Calculated properties

| compound | symmetry | case | functional | calculated band gap E_g [eV] | measured |
|---|---|---|---|---|---|
| scheelite-type CaMoO4 | I41/a, No. 88 | structure relaxed at the r²SCAN level | G0W0@r2SCAN | 5.68 | band gap = 4.5 eV (tetragonal scheelite, single crystal, optical absorption) |